Simulation summary

compound, symmetry, experimental value, functional, result
chalcopyrite copper indium sulfide, -, -, r2SCAN+D3, highest phonon frequency as q → 0 including the nonanalytic term 345 1/cm
zirconium trisulfide (ZrS3), "P2_1/m, #11", "formation enthalpy = -619.8 kJ/mol (powder, assessed value from Chemical Thermodynamics of Zirconium)", r2SCAN+D4, enthalpy of formation -1.44 eV atom⁻¹
rock-salt potassium hydride, -, "a = 5.71 Å (powder, 300 K)", vdW-DF3-opt2, unit-cell edge length a 5.599 Å
titanite-type CaSi2O5, -, -, LAK, calculated band-gap energy 6.01 eV